First-principles data

* Ta3W2Mo (Cmmm): hybrid DFT (HSE06) volume 16.7 Å³/atom
* SrCo2In2 (I4/mmm): AM05 volume 19.9 Å³/atom
* LiAg2BiCl6 (R3): r²SCAN+D4 volume 24.0 Å³/atom
* perovskite KMgF3 (Pm-3m): DFT-PBEsol volume 12.7 Å³/atom [measured: volume 12.67 Å³/atom (diffraction)]
* Mg4GeSe3S2 (Cm): DFT-PBEsol volume 19.5 Å³/atom
* Ta2ZrN3 (Ima2): DFT-PBEsol volume 11.8 Å³/atom
* LaCoSi (P4/nmm): PET-OMat-S (machine-learned potential) volume 19.9 Å³/atom
* NbRuPtAl (I-4m2): hybrid DFT (HSE06) volume 14.9 Å³/atom
* CsLi2LaI6 (R3): PET-OMAD-S (machine-learned potential) volume 37.8 Å³/atom
* Ti3HfC3N (Amm2): DFT (r2SCAN) volume 10.6 Å³/atom
* OI2 (I41/amd): rVV10 volume 26.7 Å³/atom
* B5N2P2As (R3m): r²SCAN+SOC volume 9.8 Å³/atom